With GFN1-xTB (tight binding), we obtain for ordered Si₀.₅Ge₀.₅ [P6₃mc] ((112̄0) in-plane biaxial strain of -1.5%) a volume per atom of 22.6 Å³/atom. With PBEsol, we obtain for ZrMoCS [P3m1] (ordered P3m1 structure with 50% unlike-atom pairs) a volume per atom of 13.8 Å³/atom. Calculations on La3In4Cl [I4/mcm] (-1.5% biaxial strain in the (100) plane) with PBEsol yield a volume per atom of 26.5 Å³/atom. Calculations on Heusler Ni2MnSn [Fm-3m] (+1.6% biaxial strain in the (111) plane) with PBEsol yield a volume per atom of 13.5 Å³/atom. Measurements on unstrained Ni2MnSn (Fm-3m) find a volume of 13.91 Å³/atom (diffraction). Calculations on cesium cobalt bromide (Cs₃CoBr₅) [I4/mcm] (ferromagnetic) with PBE yield a volume per atom of 41.5 Å³/atom. In experiments on Cs3CoBr5 (I4/mcm), the volume is 37.39 Å³/atom (diffraction). Calculations on In2GaAlP4 [Cm] with GFN1-xTB (tight binding) yield a volume per atom of 23.8 Å³/atom. With r2SCAN, we obtain for simple cubic As a volume per atom of 19.8 Å³/atom. As measured, As (R-3m) has a volume of 21.52 Å³/atom (299 K, diffraction). Calculations on anatase-type ZrO2 [I41/amd] with vdW-DF2 yield a volume per atom of 15.3 Å³/atom. As measured, ZrO2 (P21/c) has a volume of 11.70 Å³/atom (diffraction).